Computed values

PET-OMat-S (machine-learned potential) run on Be2CdZnSe4 (I-42m, no. 121) (remark: without LO-TO splitting) finished: ω_max(Γ) = 486 cm^-1
PBEsol run on ZnSiO3 (R32, no. 155), -1% biaxial strain in the (0001) plane finished: lattice strain perpendicular to the (0001) planes = 0.569 %
PBEsol run on AuNdO2 (R-3m) finished: magnetization M = 0.72 μB/atom
MACE-MPA-0 (machine-learned potential) run on cubic BaPbO3 (Pm-3m, no. 221) finished: volume = 16.5 Å³/atom; vs measured: BaPbO3 (C2/m): volume 15.47 Å³/atom (diffraction)
HSE06 run on Cs6OSe2 (P-3m1, no. 164), at 0.5 GPa finished: volume strain ε_V = -3.024 %
LDA run on Ti4InSiC2 (P-6m2, no. 187) finished: theoretical band gap = 0.00 eV
PBEsol run on InSbF6 (R-3, no. 148) finished: softest optical mode frequency at q = 0 (negative if unstable) = 17.14 cm^-1
r²SCAN run on Y2AsBi (P4/mmm, no. 123), on the lattice of Y2AsSb finished: average nearest-neighbor distance ⟨d_NN⟩ = 3.014 Å, avg. NN distance at the Bi site (6 neighbors) = 3.015 Å